First-principles data

| Formula | Symmetry | System | Theory | Result | expt. |
|---|---|---|---|---|---|
| zinc-blende ZnSe | F-43m | (110) surface, 11.8 Å film | GGA-PBE | electron affinity (EA) 3.67 eV | electron affinity 4.12 eV ((110) face, photoemission ionisation energy minus band gap) |
| PbMg2IBr5 | Pm | - | HSE06@PBE | calculated band-gap energy 3.56 eV | - |
| CaCuO2 | P4/mmm | neutral V_Ca defect, 32-site supercell, all Δμ = 0 relative to the elemental phases | SevenNet-0 (machine-learned potential) | defect formation enthalpy ΔH_f 6.66 eV | - |
| (110)-oriented B2 TiOs surface | - | film thickness 13.0 Å | PET-OMAD-S (machine-learned potential) | γ_surf 2.90 J m⁻² | - |